formula & symmetry & case & method & remark & result & measured \\
\hline
TiSnS$_4$ & - & atomically thin sheet & SCAN & - & ionization potential 6.76 eV & - \\
Cs$_2$SnGeBr$_6$ & P4/mmm, #123 & - & GGA-PBEsol & - & atomic volume 35.7 Å³ per atom & - \\
KNa$_3$Ga$_6$ & I4mm, #107 & under biaxial strain of -1.5% in the (001) plane & LDA & - & a-axis lattice constant 5.776 Å; lattice constant c 13.39 Å; crystal density 3.912 g/cm³; ⟨d$_{NN}$⟩ 2.704 Å; d$_{min}$(Ga–first shell) 2.337 Å; maximum distance from Ga to its first-shell neighbors 3.206 Å & - \\
delta-hafnium(III) nitride & - & - & vdW-DF-cx & - & atomic volume 11.6 Å³ per atom & volume 11.53 Å³/atom (diffraction) \\
Co$_2$PBr & P$\bar{6}$m2, #187 & - & r²SCAN & doubtful & DOS within ~0.2 eV of E$_F$ 0.344 states/eV per atom & - \\
Na$_2$Au & I4/mcm, #140 & - & r²SCAN & - & formation energy per atom -0.28 eV atom⁻¹ & - \\
Na2CO3 & C2/m & +3% biaxial strain in the (010) plane, other dimensions held & GGA-PBE & - & lowest Γ-point phonon frequency excluding acoustic modes (imaginary reported as negative) -90.11 cm^-1; one-third of the trace of the high-frequency dielectric tensor 2.286; n$_{avg}$ (long-wavelength limit, mean over directions) 1.512 & unstrained Na2CO3 (C2/m): refractive index 1.535 (powder) \\
Sr$_3$Co$_2$Se$_5$Cl$_2$ & I4/mmm, #139 & - & GGA-PBE & - & computed energy gap 0.00 eV & - \\
GeSi$_2$O$_6$ & C2, #5 & under biaxial strain of +1% in the (010) plane & GGA-PBE & doubtful & maximum distance from O to its first-shell neighbors 1.771 Å & - \\
LaYCo$_4$Au$_4$As$_4$ & Pm, #6 & -1% uniaxial deformation along [100] & GGA-PBEsol & - & magnetization M 0.07 μ_B/atom & - \\
Ba2TiMoO6 & Fm-3m & - & PET-OMat-S (machine-learned potential) & - & atomic volume 13.6 Å³ per atom & - \\
bismuth orthotantalate (BiTaO$_4$) & I4$_1$/amd, #141 & - & GGA-PBE & - & formation energy per atom -2.10 eV atom⁻¹ & - \\